* PbZnO$_2$ [P4/nmm], +3% biaxial strain in the (001) plane, other dimensions held: r²SCAN m$_h$* (harmonic average over directions) 0.783 mₑ
* L12 FePt3 [Pm-3m]: GGA-PBE (remark: not the ground state) cell volume per atom 15 Å3/atom [expt.: volume = 14.42 Å³/atom (diffraction)]
* WMo$_3$N$_4$ [P6$_3$mc], at 5 GPa: GGA-PBEsol density of states within about 0.4 eV of the Fermi energy 0.396 states/eV per atom
* Ga$_3$Se$_2$S [Cm]: DFT-LDA cell volume per atom 23 Å3/atom
* Lu4RuAuAg2 [R-3m]: PET-OMAD-S (machine-learned potential) bulk modulus B$_0$ 96 GPa
* Ba$_2$H$_3$NO$_6$ [P$\bar{6}$2m], +2% uniaxial strain along [0001]: GGA-PBEsol (remark: without LO-TO splitting) maximum zone-center phonon frequency (no LO-TO splitting) 3669 cm^-1
* La$_2$CuAl [P4/mmm], -0.5% uniaxial strain along [001]: GGA-PBEsol density of states within about 0.2 eV of the Fermi energy 0.879 states/eV per atom, average band velocity magnitude at E$_F$ 3.188 10⁵ m/s
* Si$_2$CN$_4$ [Aea2], +1% biaxial strain in the (001) plane: PET-OMAD-S (machine-learned potential) cell volume per atom 14 Å3/atom
* GeSb$_2$SeTe$_3$ [R3m], -1.5% biaxial strain in the (0001) plane: rVV10 cell volume per atom 31 Å3/atom
* Zr$_4$Co$_4$BiSb$_3$ [P$\bar{4}$3m]: GGA-PBEsol calculated E$_g$ 1.0 eV
* MnVAsP [P3m1]: SevenNet-l3i5 (machine-learned potential) bulk modulus B$_0$ 156 GPa
* Co$_3$Ni$_3$Sn$_4$TeS$_3$ [Cm]: GGA-PBEsol cell volume per atom 16 Å3/atom
* ZrSSe [P3m1]: PBE+D3(BJ) minimum optical phonon frequency ω$_{min}$ at the Γ point (imaginary modes negative) 115.0 cm^-1
* Zr$_3$AlC$_2$ [P6$_3$/mmc], on the lattice of Ta3AlC2: GGA-PBEsol density of states within about 0.4 eV of the Fermi energy 0.411 states/eV per atom
* PbSe [Cmcm], at 4 GPa: GFN1-xTB (tight binding) (remark: doubtful: it relaxed to a cell whose proportions differ from the given one's by over 8%) cell volume per atom 24 Å3/atom [expt.: PbSe (Fm-3m) at ambient pressure: volume = 28.67 Å³/atom (298 K, diffraction)]
* NiBr$_3$ [R$\bar{3}$], on the lattice of CrBr3: DFT-LDA maximum local spin moment 0.595 μ_B
* TiO2 [Fd-3m]: MS2 calculated E$_g$ 3.7 eV [expt.: TiO2 (anatase, I41/amd): band gap = 3.2 eV (bulk value)]
* SiGeO$_4$ [Cmmm]: GGA-PBEsol (remark: without LO-TO splitting) maximum zone-center phonon frequency (no LO-TO splitting) 870 cm^-1
* LiCaAgAl [F$\bar{4}$3m]: GGA-PBE (remark: without LO-TO splitting) maximum zone-center phonon frequency (no LO-TO splitting) 306 cm^-1
* Zn$_4$S$_3$Te [P3m1]: Stillinger-Weber (force field) elastic stiffness constant C$_{44}$ 25.76 GPa, isotropic Poisson ratio (VRH) 0.349, polycrystalline longitudinal sound velocity 5.840 km s⁻¹, isotropic aggregate V$_S$ 2.809 km s⁻¹, θ$_D$^el 334.6 K
* Zr2SnGeO8 [Cmm2]: GGA-PBEsol cell volume per atom 12 Å3/atom
* Cr3Si-type Nb$_3$Rh, +1.6% biaxial strain in the (001) plane, other dimensions held: GGA-PBEsol mean nearest-neighbor separation 2.650 Å, distance from niobium to the closest atom in its first coordination shell 2.552 Å, distance from niobium to the furthest atom in its first coordination sphere 3.168 Å
* MgMn$_2$Ga$_7$Sn$_2$ [C2/c]: GGA-PBE enthalpy of formation 0.0 eV per atom
* Ge$_3$Si [Pmn2$_1$], -0.75% uniaxial strain along [001]: GW (G₀W₀@PBE) calculated E$_g$ 0.6 eV